PBE predicts that BiBr2Cl in Imma has an energy of formation of -0.8 eV/atom.

PBE predicts that Zr2FeNiGa2 in Pmn21 has a bulk modulus of 139 GPa.

DD-r2SCANH with spin-orbit coupling gives scheelite-type CaMoO4 a computed band gap of 6.1 eV. When CaMoO4 (I41/a) is measured, the band gap is 4.5 eV (tetragonal scheelite, single crystal, optical absorption).

r2SCAN+rVV10 gives EuCO3 in R-3c an energy of formation of -2.4 eV/atom.